Simulation summary

Calculations on rhombohedral Tl2PbCr2O8 (thallium lead chromium oxide) (space group R-3m) with r²SCAN+rVV10 yield a total magnetic moment per atom of 0.00 Bohr magnetons per atom.
With DFT-r2SCAN, we obtain for the (010) face of orthorhombic Sc4HfN5 (scandium hafnium nitride) (space group Immm) a work function φ of 2.29 eV.
Calculations on trigonal Zr4Ta2C5 (zirconium tantalum carbide) (space group P-3m1) with DFT-r2SCAN yield a crystal density of 8.89 g/cm³, a formation energy ΔEcp relative to the most competing phases of 77 meV/atom, a cohesive energy of 7.82 eV atom⁻¹ and a DOS at the Fermi level of 0.36 per eV per atom.
Calculations on the (21-31) face of rhombohedral Ca-Ni-Ga compound Ca2Ni16Ga (space group R3m) with DFT-r2SCAN yield a specific surface energy of 1.92 J m⁻².
Calculations on orthorhombic CsZnInSe3 (cesium zinc indium selenide) (space group Cmcm) with an optimally tuned hybrid (PBE-based, with a spin-orbit correction) yield a calculated Eg,dir − Eg,fund (OT hybrid functional) of 0.01 eV.
With r²SCAN+rVV10, we obtain for tetragonal Ba3Fe2O6 (barium iron oxide) (space group I4/mmm) a crystal density of 6.10 g/cm³, a formation energy ΔEcp relative to the most competing phases of -18 meV/atom and a cohesive energy of 5.55 eV atom⁻¹.
With DFT-HSE06, we obtain for wurtzite BP (space group P63mc) a Nv*K* for holes (HSE06) of 1.2, a hole mass mh along the lowest-mass direction with the HSE06 hybrid functional of 0.40 mₑ, a maximum effective mass of holes over all directions with the HSE06 hybrid functional of 0.56 mₑ, a minimum vertical separation between the two highest valence bands near the VBM (HSE06) of 0.03 eV, an assured valence-band Fermi surface complexity factor Nv*K* from HSE06 of 1.2 and an assured m*_DOS,h (HSE06) of 0.50 mₑ.
With DFT-r2SCAN, we obtain for YSc3O6 (space group Ibca) a total magnetic moment per atom of 0.00 Bohr magnetons per atom.
Calculations on BiGeTe3 (space group P-31m) with DFT-r2SCAN yield an ε∞ (r2SCAN) of 12.78.
With DFT-r2SCAN, we obtain for rhombohedral LuGa(BO3)2 (space group R-3) an ε∞ (r2SCAN) of 3.36.
Calculations on Al8Ge (space group I4/mmm) with DFT-r2SCAN yield a total magnetic moment per atom of 0.00 Bohr magnetons per atom.
With the study of adsorption in HSE06+D4 (starting from r²SCAN's structures), we obtain for the (110) face of orthorhombic LaNb8O14 (lanthanum niobium oxide) (space group Pbam) a hydrogen adsorption energy E_ads at the HSE06-D4 level of -1.08 eV.
Calculations on wurtzite GaN with DFT-r2SCAN yield a volume per atom of 11.4 Å3/atom. Experiment gives GaN (P63mc) a volume of 11.52 Å³/atom (diffraction).
With r²SCAN+rVV10, we obtain for the (201) face of SC16 GaAs a specific surface energy of 0.86 J m⁻². As measured, GaAs (F-43m) has a surface energy of 0.76 J/m² ((110) face, fracture surface energy).
With DFT-r2SCAN, we obtain for monoclinic Hf-Ni-Ga compound Hf2NiGa3 (space group Cm) a surface energy for the energetically favored orientation and termination of 1.41 J m⁻² and a work function Φ for the most stable facet and termination of 4.46 eV.
With the study of a defect (r²SCAN, against HSE06's band edges), we obtain for Sb_Sn in tetragonal Cd2SnSiP4 (space group I-4) a ΔHf of the defect at EF = E_VBM + Eg/2 in its most favorable growth limit of 1.01 eV and a defect formation energy E_f (most stable site, EF at mid-gap, growth conditions favoring the defect) of 1.01 eV.